DFT results

SiC (space group P63/mmc, hexagonal) / r2SCAN / ρ 4.008 g/cc / mean distance to the closest neighbouring atom 2.025 angstrom / a-axis lattice constant 2.856 angstrom / length of lattice vector c 4.702 angstrom / minimum nearest-neighbour distance for Si 2.025 angstrom; vs lab value: SiC (phase not stated): density = 3.2 g/cm³ (fiber)
ZnIn2 intermetallic (space group I4/mcm, tetragonal), +2.4% uniaxial strain along [001], other dimensions held / AM05 / calculated bandgap energy 0.00 eV
Zn2TiSnO6 (space group R3), +1.5% uniaxial strain along [0001] / GLLB-SC / calculated lowest direct band-gap energy E_dir 4.780 eV
cubic BaZrO3, started as Pm-3m / MACE-MPA-0 (machine-learned potential) / formation energy from the elements -3.38 eV atom⁻¹; vs lab value: formation enthalpy = -1780 kJ/mol (298 K, Barin's thermochemical tables)
tetragonal KSbF6 (space group P42/mcm, tetragonal) / PBEsol+D3(BJ) / mean atomic volume 16.3 Å³ per atom
cinnabar-type HgTe / PBE (remark: doubtful) / a-axis lattice constant 4.740 angstrom
cadmium beryllium fluoride (CdBeF4) (space group Cmmm, orthorhombic) / PBE+U / softest optical mode frequency at q = 0 (negative if unstable) -451.6 1/cm
indium aluminum nitride (In2AlN3) (space group Imm2, orthorhombic), -1.2% uniaxial strain along [001] / PBEsol / longest Al–X distance (X = first-shell neighbor) 1.947 angstrom / mean ε_trans 0.464 %
titanium oxide (TiO2) (space group P3221, trigonal) / PET-OMAD-S+D3(BJ) (machine-learned potential) (remark: without LO-TO splitting) / highest Γ-point phonon frequency 979 1/cm; vs lab value: TiO2 (rutile, P42/mnm): highest zone-centre phonon = 826 cm⁻¹ (Raman-active B2g mode)
niobium tin sulfide (NbSnS4), ultrathin sheet / r2SCAN / vacuum work function 5.71 eV
LuScSi2O7 (space group C2, monoclinic), +5.4% shear strain between [010] and [001] / WC / CBM effective mass 2.12 mₑ
scandium gallium tungsten oxide (Sc3Ga3WO12) (space group R3, rhombohedral) / LDA / mean atomic volume 10.5 Å³ per atom